{"compound": "InScN2", "space_group": "C2/m, no. 12", "method": "PET-OMat-S (machine-learned potential)", "V/N [A^3/atom]": 12.3}
{"compound": "Ti6BGaSi", "space_group": "P-6", "method": "PBEsol", "remark": "doubtful", "mean density of states in a window of roughly ±0.4 eV centred on EF [states/eV per atom]": 0.901}
{"compound": "BiAgKCsI2Br4", "space_group": "I-4m2, no. 119", "method": "PET-OMAD-S (machine-learned potential)", "remark": "doubtful: the cell and its end members may not have kept one structure", "mixing enthalpy with respect to F-43m CsKAgBiBr6 and F-43m CsKAgBiI6 [meV/atom]": 3.954}
{"compound": "Si2GeSn", "space_group": "Pm, no. 6", "system": "Pb_Sn (next to 3 Ge and 1 Si), under +1.5% of biaxial strain in the (010) plane ({11-20} on the underlying hexagonal axes), 25% Pb", "method": "HSE06", "remark": "doubtful: the step to a band edge, which was taken from another method's bands, may not hold here", "calculated highest occupied to lowest unoccupied eigenvalue gap [eV]": 0.000}
{"compound": "W", "space_group": "Im-3m, no. 229", "system": "(111) face, 10.1 Å film", "method": "r2SCAN+SOC", "DOS at the Fermi level [states/eV per atom]": 0.711}
{"compound": "Bi2O2Se", "space_group": "I4/mmm, no. 139", "system": "(101) face, 7.3 Å film", "method": "PBE", "remark": "doubtful: it includes the strain energy of another functional's geometry", "E_surf [J m-2]": 0.33}
{"compound": "Ga2InN3", "space_group": "P6_3mc, no. 186", "system": "neutral V_Ga (site 1 of 2), 36-atom cell, from the pure elements", "method": "MACE-MPA-0+D3(BJ) (machine-learned potential)", "energy of formation [eV]": 6.98}
{"compound": "α-Ti", "space_group": "P63/mmc", "system": "(0001) surface, 9.3 Å film", "lab value": "work function = 4.45 eV (hcp, (0001) face)", "method": "PBEsol", "electron work function [eV]": 3.92}
{"compound": "scheelite-type NaO4I", "space_group": "I4_1/a, no. 88", "system": "(001) face, 5.7 Å film", "method": "LDA", "CBM depth below vacuum [eV]": 6.21}
{"compound": "ReMoNbS6", "space_group": "Cm, no. 8", "method": "r2SCAN+D3(BJ)-ATM", "electron effective mass [mₑ]": 0.82}
{"compound": "MoSeTe", "space_group": "R3m", "system": "sheet, 1 layer", "method": "r2SCAN", "remark": "doubtful: it includes the strain energy of another functional's geometry", "formation energy per atom [eV/atom]": -0.49}
{"compound": "NbTaHfC3", "space_group": "P3m1, no. 156", "system": "Zr_Ta, 1 in 4", "method": "PBEsol", "mean density of states in a window of roughly ±0.4 eV centred on EF [states/eV per atom]": 0.280}
{"compound": "RuNi", "system": "(100) film, about 8 Å thick ({111} on the underlying cubic axes)", "method": "PBE", "calculated bandgap energy [eV]": 0.00}
{"compound": "Ga4P2AsSb", "space_group": "Cm, no. 8", "system": "(010) face, 4.0 Å film", "method": "PBEsol", "⟨dNN⟩ [Å]": 2.350, "vertical distance between the film's topmost and bottommost nuclei [Å]": 3.186, "separation of the closest pair of atoms [Å]": 2.289}
{"compound": "SrS", "system": "(001) surface slab, about 9 Å thick, with Ca for the outermost Sr", "method": "r2SCAN", "CBM depth below vacuum [eV]": 2.34}
{"compound": "theta-Al2O3", "space_group": "C2/m, no. 12", "system": "(100) face, 5.8 Å film", "lab value": "Al2O3 (amorphous): electron affinity = 3 eV", "method": "HSE06", "CBM depth below vacuum [eV]": 2.39}
{"compound": "ReNbW2S8", "system": "two-dimensional crystal", "method": "SCAN", "CBM depth below vacuum [eV]": 4.21}
{"compound": "FeMnKAs2", "space_group": "Cmme, no. 67", "method": "r2SCAN", "mean density of states in a window of roughly ±0.4 eV centred on EF [states/eV per atom]": 0.554, "spin polarisation in the vicinity of the Fermi level [%]": 3.03, "maximum atom-resolved spin moment [Bohr magnetons]": 2.640}
{"compound": "tetragonal WSi2", "space_group": "I4/mmm", "system": "(100) surface, 8.1 Å film", "method": "PET-OMat-S (machine-learned potential)", "E_surf [J m-2]": 2.55}
{"compound": "ZnCd4MgSe3S3", "space_group": "Pm, no. 6", "method": "PBE", "remark": "doubtful: it includes the strain energy of another functional's geometry", "formation energy per atom [eV/atom]": -0.74}
{"compound": "CaSr", "space_group": "P4/mmm, no. 123", "method": "WC", "remark": "doubtful: it includes the strain energy of another functional's geometry", "ΔE_mix vs. Fm-3m Ca and Fm-3m Sr [meV/atom]": 15.64}
{"compound": "β-MoSi2", "space_group": "P6_222, no. 180", "method": "HSE06", "calculated direct band gap [eV]": 1.081}
{"compound": "anatase TiO2", "system": "(110) face, 6.7 Å film", "lab value": "bulk TiO2 (anatase, I41/amd): smallest direct gap = 3.5 eV", "method": "HSE06", "calculated direct band gap [eV]": 3.692}
{"compound": "In5P2As3", "space_group": "R3m", "system": "(11-20) surface, 4.2 Å film", "lab value": "In5P2As3 (alloy, F-43m): band gap = 0.79 eV (film, 77 K, photoluminescence)", "method": "PBEsol", "calculated direct band gap [eV]": 1.685}